C2H5O6P (P21/c): calculated and measured properties

### Volume
| source | value | notes |
|---|---|---|
| r2SCAN+rVV10 | 9.44 Å³/atom | calculated |
| expt. | 10.19 Å³/atom | diffraction |